NaSmCoWO6 in No. 4; hybrid DFT (HSE06) (remark: 4f levels left out); calculated band gap 3.4 eV
SrAlSiH in No. 156; hybrid DFT (HSE06); calculated band gap 1.1 eV; vs expt.: optical gap 0.63 eV (at an unstated temperature, by optical absorption)
SnH3CPO3 in No. 14; hybrid DFT (HSE06); calculated band gap 4.9 eV
Mg4VO5 in No. 87; r2SCAN+U; calculated band gap 2.5 eV